{"formula": "2H ε-GaSe", "case": "atomically thin sheet, 1-layer", "xc": "DFT (LDA)", "valence band maximum below the vacuum level [eV]": 6.08, "lab value": "GaSe (P-6m2): ionisation energy = 5.4 eV (ultraviolet photoemission in ultrahigh vacuum)"}
{"formula": "TlGaPAs", "sg": "P3m1, No. 156", "case": "(11-20) surface plane, d_slab = 4.1 Å", "xc": "DFT (LDA)", "valence band maximum below the vacuum level [eV]": 5.49}
{"formula": "B4 ZnO", "case": "(10-10) surface plane, d_slab = 8.5 Å", "xc": "DFT (PBE)", "valence band maximum below the vacuum level [eV]": 5.79, "lab value": "ionisation energy = 7.82 eV ((10-10) face)"}
{"formula": "HfSe2", "case": "atomically thin sheet", "xc": "hybrid DFT (HSE06)", "valence band maximum below the vacuum level [eV]": 5.95}
{"formula": "Ga6TeSe2S3", "case": "atomically thin sheet", "xc": "DFT (LDA)", "remark": "doubtful", "valence band maximum below the vacuum level [eV]": 5.87}
{"formula": "H4CdZnO4", "sg": "P2/m, No. 10", "case": "atomically thin sheet, 1-layer", "xc": "r2SCAN+D3(BJ)", "valence band maximum below the vacuum level [eV]": 4.31}
{"formula": "Cd2HgZn2S5", "sg": "R3m, No. 160", "case": "(11-20) surface plane, d_slab = 8.0 Å", "xc": "HSE03", "valence band maximum below the vacuum level [eV]": 6.50}
{"formula": "LiMgN", "case": "(101) film, about 12 Å thick, with K for the outermost Li", "xc": "DFT (PBEsol)", "valence band maximum below the vacuum level [eV]": 1.47}
{"formula": "Ga2O3", "case": "film with its surfaces parallel to the (100) planes, with a thickness of about 12 Å", "xc": "DFT (LDA)", "valence band maximum below the vacuum level [eV]": 7.38}
{"formula": "In2AlP2As", "sg": "P3m1", "case": "(11-20) surface, 4.2 Å film", "xc": "DFT (PBE)", "valence band maximum below the vacuum level [eV]": 5.52}
{"formula": "In2AlPAs2", "sg": "P3m1, No. 156", "case": "(11-20) surface plane, d_slab = 4.2 Å", "xc": "DFT (PBE)", "valence band maximum below the vacuum level [eV]": 5.39}
{"formula": "BiSbSe3", "sg": "R3m, No. 160", "case": "atomically thin sheet, 3-layer", "xc": "HSEsol", "remark": "doubtful", "valence band maximum below the vacuum level [eV]": 5.68}
{"formula": "SrSiN2", "sg": "P21/c, No. 14", "case": "(010) surface plane, d_slab = 7.3 Å", "xc": "HSE06@PBE", "valence band maximum below the vacuum level [eV]": 4.36}
{"formula": "WSSe", "sg": "R3m, No. 160", "case": "atomically thin sheet, 1-layer", "xc": "DFT (LDA)", "remark": "doubtful", "valence band maximum below the vacuum level [eV]": 6.03}
{"formula": "antifluorite Li2Te", "case": "(110) surface plane, d_slab = 11.5 Å", "xc": "r2SCAN+D3(BJ)", "valence band maximum below the vacuum level [eV]": 5.38}
{"formula": "ordered Cd0.5Zn0.5S", "sg": "P63mc, No. 186", "case": "(10-10) surface plane, d_slab = 3.5 Å", "xc": "PW91", "valence band maximum below the vacuum level [eV]": 5.85}
{"formula": "In2GaP2Sb", "sg": "P3m1, No. 156", "case": "(11-20) surface plane, d_slab = 6.4 Å", "xc": "WC", "valence band maximum below the vacuum level [eV]": 5.06}
{"formula": "GeSiN2O", "sg": "P21, No. 4", "case": "(100) surface plane, d_slab = 9.6 Å", "xc": "PBE+D3(BJ)", "valence band maximum below the vacuum level [eV]": 6.77}
{"formula": "Ga2AlSb3", "sg": "Imm2, No. 44", "case": "(010) surface plane, d_slab = 19.5 Å", "xc": "DFT (r2SCAN)", "valence band maximum below the vacuum level [eV]": 4.80}
{"formula": "KTlCl2", "sg": "P-3m1, No. 164", "case": "(10-10) surface plane, d_slab = 15.0 Å", "xc": "SCAN", "valence band maximum below the vacuum level [eV]": 6.39}
{"formula": "PbBrI", "sg": "P3m1, No. 156", "case": "atomically thin sheet, 1-layer", "xc": "WC", "remark": "doubtful", "valence band maximum below the vacuum level [eV]": 6.60}
{"formula": "HfO2", "case": "film with its surfaces parallel to the (100) planes, about 8 Å thick, with sulfur in place of the outermost oxygen", "xc": "DFT (r2SCAN)", "valence band maximum below the vacuum level [eV]": 6.90}
{"formula": "alpha-Li2O", "case": "(110) surface plane, d_slab = 4.9 Å", "xc": "PW91", "valence band maximum below the vacuum level [eV]": 4.73}
{"formula": "In3PAs2", "sg": "C2221, No. 20", "case": "(110) surface plane, d_slab = 11.4 Å", "xc": "HSEsol", "valence band maximum below the vacuum level [eV]": 5.35}
{"formula": "BN", "sg": "P-6m2", "case": "sheet, 4 layers", "xc": "DFT (LDA)", "remark": "doubtful", "valence band maximum below the vacuum level [eV]": 6.14}
{"formula": "zinc-blende ZnSe", "sg": "F-43m, No. 216", "case": "(110) surface plane, d_slab = 6.0 Å", "xc": "HSE06@PBE", "valence band maximum below the vacuum level [eV]": 6.36, "lab value": "ionisation energy = 6.82 eV ((110) face)"}
{"formula": "ordered Hf0.5Ti0.5O2", "sg": "C2/m, No. 12", "case": "(100) surface plane, d_slab = 6.1 Å", "xc": "B3LYP", "valence band maximum below the vacuum level [eV]": 6.71}
{"formula": "Ga2AlP3", "sg": "P3m1, No. 156", "case": "(11-20) surface plane, d_slab = 3.9 Å", "xc": "HSE06@PBE", "valence band maximum below the vacuum level [eV]": 6.22}
{"formula": "Rb2Se3", "sg": "Cmc21", "case": "(110) surface, 18.7 Å film", "xc": "PBE+D3", "valence band maximum below the vacuum level [eV]": 3.61}
{"formula": "AlTaO4", "sg": "I41md, No. 109", "case": "(110) surface plane, d_slab = 9.2 Å", "xc": "HSE06@PBE", "valence band maximum below the vacuum level [eV]": 9.14}
{"formula": "MgZnO2", "sg": "R3m", "case": "(11-20) surface, 6.5 Å film", "xc": "DFT (PBE)", "valence band maximum below the vacuum level [eV]": 5.59}
{"formula": "In3Se2S", "sg": "Cm", "case": "sheet, 1 layer", "xc": "PBE+D4", "valence band maximum below the vacuum level [eV]": 6.09}